crystal; symmetry; case; method; volume [Å³ per atom]; experiment
orthorhombic Li2GeSe3; Imm2, #44; -; PBEsol; 23.1; -
cubic BaSrAgBi intermetallic; F-43m, #216; +3% biaxial strain in the (111) plane; PBEsol; 34.6; -
Cu2GaAl3; P-4m2; -; GAM; 16.2; -
D022 VPd3; -; +2% biaxial strain in the (001) plane; r2SCAN; 14.7; unstrained VPd3 (I4/mmm): volume = 14.34 Å³/atom (diffraction)